Calculated properties

We ran r2SCAN on Cu2GeSe3 (Cm) and found that its ΔE_f is -0.2 eV atom⁻¹. As measured, Cu2GeSe3 (Cc) has a formation enthalpy of -173.9 kJ/mol (powder, 298 K, EMF with a solid Cu+ electrolyte).
We ran r2SCAN on CH3PCl3 (P1) and found that its ΔE_f is -0.5 eV atom⁻¹.
When elpasolite Cs2NaSbCl6 is calculated with r2SCAN+rVV10, the ΔE_f is -1.9 eV atom⁻¹.
We ran r2SCAN+U on MnFeRe2O8 (Cm) and found that its ΔE_f is -1.8 eV atom⁻¹.